aluminum gallium phosphide (AlGa3P4) (I-42m) by GGA-PBEsol -> computed energy gap 1.5 eV
rutile MgF2 (P42/mnm), -1% uniaxial strain along [001] by GGA-PBEsol -> electron band mass 0.52 mₑ
CuAl (P2/m), on the lattice of AgAl by DFT-LDA -> N(E) within ~0.2 eV of EF 0.394 states/eV per atom
beryllium zinc selenide (BeZnSe2) (P3m1) by GGA-PBE -> volume per atom 20 Å³/atom
B32 LiZn, shear strain of +3.6% between the [001] and [110] directions by r²SCAN -> N(E) within ~0.2 eV of EF 0.293 states/eV per atom, average Fermi velocity 10.60 10⁵ m/s, direction-averaged ωp 8.112 eV, ρ × λ (directional average) 8.395 10⁻¹⁶ Ω m², total energy per atom referenced to zero strain 2.442 meV atom⁻¹, shear stress τ 1.664 GPa
famatinite InGa3As4 by HSE06@PBE -> computed direct band gap 0.851 eV [expt.: In0.25Ga0.75As (alloy, F-43m): band gap 1.18 eV (film, strained on GaAs, optical measurement)]
hcp Ti, +1.6% equibiaxial strain in (0001) by GGA-PBEsol -> N(E) within ~0.2 eV of EF 1.077 states/eV per atom, average Fermi velocity 2.714 10⁵ m/s, direction-averaged ωp 3.962 eV, ab-plane unscreened plasma frequency 4.019 eV, intraband plasma frequency ωp (E ∥ c) 3.847 eV, ρ × λ (directional average) 11.41 10⁻¹⁶ Ω m² [expt.: unstrained Ti (P63/mmc): plasma energy 2.52 eV (Drude fit by eye to infrared optical constants)]
AlB3N4 (P63mc) by PET-OMat-S (machine-learned potential) -> energy of mixing ΔE_mix (reference states: AlN and BN, both in space group P63mc) 220.8 meV atom⁻¹
intermetallic LaBi3 (Pm-3m) by DFT-LDA -> bulk modulus 63 GPa
rock-salt TiN (Fm-3m) by PET-OMAD-S (machine-learned potential) -> G_Hill 166.3 GPa, E_VRH 417.1 GPa, C11 594.8 GPa, C12 126.8 GPa, C44 131.9 GPa, ν_VRH 0.254 [expt.: shear modulus 192 GPa (cubic), Young's modulus 440 GPa, C11 631 GPa (cubic), C12 165 GPa (cubic), C44 163 GPa (cubic), Poisson's ratio 0.19 (polycrystal, 298 K)]
CdI2-type PdTe2, +2.4% equibiaxial strain in (0001) by r²SCAN -> in-plane ρλ product 13.87 10⁻¹⁶ Ω m², ρλ product along [001] 16.80 10⁻¹⁶ Ω m², total energy per atom referenced to zero strain 10.85 meV atom⁻¹, direction-averaged in-plane stress σip (positive for tension) 2.844 GPa
In2BP3 (I-4m2) by PET-OMAD-S (machine-learned potential) -> G_Hill 37.27 GPa, E_VRH 97.58 GPa, C11 138.8 GPa, C12 43.14 GPa, C13 64.11 GPa, C33 151.4 GPa